r2SCAN+rVV10 predicts that Ag2CdGeSe4 (space group No. 82) has a calculated least direct gap of 0.57 eV. r2SCAN meta-GGA gives Ti4GeN2 (space group No. 194) a volume of 12.6 Å³ per atom. r2SCAN meta-GGA predicts that the (001) surface of Ti4Ga2AlGe5 (space group No. 119) has a surface energy of 1.48 J/m². Experiment gives SrCuSeF (P4/nmm) a band gap of 2.8 eV (film, UV-vis-NIR optical transmission). HSE06 hybrid DFT predicts that SrCuSeF (space group No. 129) has a calculated least direct gap of 2.50 eV. r2SCAN+rVV10 gives Ag3TeS (space group No. 2) a shear modulus of 10 GPa and a Young's modulus of 27 GPa. r2SCAN meta-GGA gives Hf3Te4 (space group No. 176) a formation energy of -0.88 eV per atom. r2SCAN meta-GGA gives the (001) surface of Ca2CdAs2 (space group No. 36) (remark: may be polar) a surface energy of 0.76 J/m². HSE06+D3 gives Ag2HgSiSe4 (space group No. 121) a volume of 24.7 Å³ per atom. r2SCAN meta-GGA gives the (100) surface of AuSc16Mo7O48 (space group Fmmm) a surface energy of 0.82 J/m². HSE06 hybrid DFT predicts that ordered AgIn0.5Al0.5Se2 (space group No. 82) has a calculated least direct gap of 1.61 eV and a calculated band gap with spin-orbit coupling of 1.55 eV. r2SCAN meta-GGA predicts that chalcopyrite BeSnP2 has a density of 3.96 g/cm³, an energy above competing phases of 5 meV/atom and a cohesive energy of 3.75 eV/atom. In experiments on AlSb (F-43m), the formation enthalpy is -50.2 kJ/mol, or -0.26 eV/atom (cubic, 298 K). r2SCAN meta-GGA predicts that B3 AlSb has a formation energy of -0.27 eV per atom. the study of doping limits (r2SCAN, against HSE06's band edges) gives Ca2Ga2GeO7 (space group P21) a n-type doping limit below the conduction-band bottom of 1.20 eV. r2SCAN meta-GGA predicts that orthorhombic ZnGeN2 (space group No. 33) (remark: no self-trapped carrier was found) has a hole self-trapping energy of 0.00 eV. r2SCAN+rVV10 gives Y5Pb3 (space group No. 193) (remark: the magnetic order is undecided) a magnetic moment of 0.04 μB per atom. r2SCAN+rVV10 gives the (0001) surface of KInSb (space group No. 194) a work function of 1.81 eV. RPBE gives the (010) surface of MoAlB MAB phase (slab: large) an adsorption energy of H2O by RPBE of -0.48 eV, an adsorption energy of NH3 by RPBE of -0.83 eV and an adsorption energy of H2O less that of NH3 by RPBE of 0.35 eV. the study of a defect (r2SCAN+rVV10, against HSE06's band edges) gives a Br_i center in InAsSe3 (space group No. 36) a defect's formation energy in mid-gap, under the growth that favours it of 2.30 eV and an interstitial's formation energy in mid-gap, from its element of 1.22 eV. a search for surface states (r2SCAN) gives tetragonal zircon BiVO4 (space group I41/amd) a calculated semilocal surface band gap of 2.85 eV. HSE06 hybrid DFT gives Cd3TeS2 (space group No. 36) a magnetic moment of 0.00 μB per atom. r2SCAN+rVV10 predicts that Sr2F5 (space group R-3m) has a shear modulus of 37 GPa and a Young's modulus of 96 GPa. r2SCAN meta-GGA gives the (102) surface of CdIn2GeAs4 (space group No. 82) a surface energy of 0.56 J/m². PBE0 gives Ba7Eu(O2)8 (space group No. 8) a formation energy of -1.92 eV per atom. the Bethe-Salpeter equation (on r2SCAN's bands) gives ordered Mg0.8Hg0.2S (space group No. 82) (gap: HSE06) a binding energy of the lowest singlet exciton by the Bethe-Salpeter equation of 0.254 eV, a height of the first bright exciton above the lowest singlet of 0.000 meV, a separation of the lowest singlet from the first that isn't dark of 0.000 meV, a total oscillator strength of the first bright exciton of 1.87 per nm³, a best-polarised oscillator strength of the first bright exciton of 2.8 per nm³ and a height of the lowest singlet exciton above the lowest triplet of 350.6 meV. When As2Te3 (monoclinic, C2/m) is measured, the band gap is 1.0 eV (0 K). G0W0@r2SCAN gives beta′-As2Te3 (space group No. 11) (start: r²SCAN) a least direct gap by G0W0 from r2SCAN of 0.61 eV and an excess of the least direct gap over the band gap by G0W0 from r2SCAN of 0.03 eV. HSEsol predicts that GaGeO3 (space group P-31m) has a calculated band gap of 4.06 eV. r2SCAN meta-GGA gives PaAl3 (space group P63/mmc) a bulk modulus of 102 GPa. r2SCAN meta-GGA gives the (013) surface of BaNd2CoO5 (space group No. 71) (remark: from the mean of two faces 0.4 eV apart; about 0.4 eV less on a face of like energy; 4f levels left out) a semilocal electron affinity of 2.01 eV and a semilocal ionisation energy of 3.32 eV. r2SCAN+rVV10 gives Ag4Sn (space group No. 87) a bulk modulus of 101 GPa. Experimentally, SrV10O15 (Cmce) has a volume of 10.29 Å³/atom (diffraction). r2SCAN+U predicts that SrV10O15 (space group No. 64) has a volume of 10.7 Å³ per atom. r2SCAN meta-GGA gives Ti3Pd4 (space group No. 139) a largest atomic moment of 0.83 μB, a magnetisation of 0.00 T, a size of the spin polarisation at Fermi level of 0.00 % and a lead of parallel spins over the best other order of -17 meV per magnetic atom. r2SCAN meta-GGA predicts that ZrTa3C4 (space group No. 139) has a surface energy of the lowest termination of the easiest face of 1.67 J/m² and a work function of the lowest termination of the easiest face of 3.17 eV.